Mn3Pt in #194 by LDA -> calculated band gap 0.00 eV; vs experiment: Mn3Pt (cubic L1_2, Pm-3m): band gap = 0 eV (metallic, no gap)
SnSeS in #1, two-dimensional crystal, 2-layer-thick film by PBE+D3(BJ) -> calculated band gap 1.01 eV; vs experiment: SnSeS (alloy, P-3m1): band gap = 1.59 eV (nanostructure, diffuse reflectance)
3C-gallium monophosphide by GW (G₀W₀@PBE) -> calculated band gap 2.08 eV; vs experiment: band gap = 2.24 eV (p-type)
SnGeO4 in I41md, (110) surface, 7.0 Å film by PBE+D3 -> calculated band gap 1.59 eV
1T-HfS2 in P-3m1, sheet, 4 layers by HSE06 -> calculated band gap 1.86 eV; vs experiment: HfS2 (P-3m1): band gap = 1.96 eV (n-type)
TiSn2O6 in #21 by PBE -> calculated band gap 2.86 eV
GeBi2Te4 in #160, two-dimensional crystal, 2-layer-thick film by HSE06 (remark: doubtful: the step to a band edge, which was taken from another method's bands, may not hold here) -> calculated band gap 0.00 eV; vs experiment: bulk GeBi2Te4 (alloy, R-3m): band gap = 0.18 eV (10 K, photon-energy-dependent ARPES)
tetragonal zirconium(IV) oxide, (100) face, t_film = 3.6 Å by HSE06@PBE -> calculated band gap 5.45 eV; vs experiment: bulk ZrO2 (tetragonal, P42/nmc): band gap = 5.8 eV
Al2GeSiO7 in #8, (010) face, t_film = 3.9 Å by PBEsol (remark: doubtful: the cell's symmetry or starting geometry may have kept it from a lower structure) -> calculated band gap 1.20 eV
Nb3As in #223 by HSE06 -> calculated band gap 0.00 eV; vs experiment: Nb3As (Ti3P type, P42/n): band gap = 0 eV (a metal, no gap)
strontianite (strontium carbonate) in #62 by PBEsol+D3(BJ) -> calculated band gap 4.37 eV
HfO2 in Pca21 by HSE06 -> calculated band gap 5.99 eV; vs experiment: HfO2 (phase not stated): band gap = 5.6 eV (approximate, gate dielectric)
CsCuCl2Br in Cmcm, (100) surface, 7.2 Å film by PBEsol -> calculated band gap 0.00 eV
ordered Sc0.6Al0.4N in #12 by vdW-DF-C09 -> calculated band gap 0.61 eV
Pt2AgZn in P4/mmm, (110) surface, 8.1 Å film by r²SCAN -> calculated band gap 0.00 eV
wurtzite gallium(III) antimonide in #186, (10-10) face, t_film = 15.2 Å by r²SCAN+rVV10 -> calculated band gap 0.61 eV; vs experiment: GaSb (P63mc): band gap = 0.84 eV (nanostructure, monochromated valence EELS onset)
ordered In0.75Ga0.25Se in #8 by HSE06@PBE -> calculated band gap 0.90 eV
wurtzite MgSe in P63mc by HSE06@PBE -> calculated band gap 3.56 eV; vs experiment: MgSe (zinc blende, F-43m): band gap = 4.05 eV (300 K)
NaLiAsPN4 in I-4 by HSE06@PBE -> calculated band gap 5.47 eV
InGaAlAs3 in #8, (010) face, t_film = 8.3 Å by PBE+D3 -> calculated band gap 1.33 eV
wurtzite MgTe in P63mc, (10-10) surface, 11.9 Å film by r²SCAN -> calculated band gap 3.10 eV; vs experiment: bulk MgTe (β, wurtzite, P63mc): band gap = 3.49 eV (direct)
TiSiO4 (titanium orthosilicate) in #12, (100) face, t_film = 4.4 Å by PBE -> calculated band gap 1.60 eV
hexagonal cadmium(II) selenide, (11-20) face, t_film = 6.4 Å by PBE -> calculated band gap 1.77 eV; vs experiment: bulk CdSe (hexagonal, P63mc): band gap = 1.8 eV
MgZnSe2 in R3m, (11-20) surface, 6.1 Å film by LDA -> calculated band gap 2.17 eV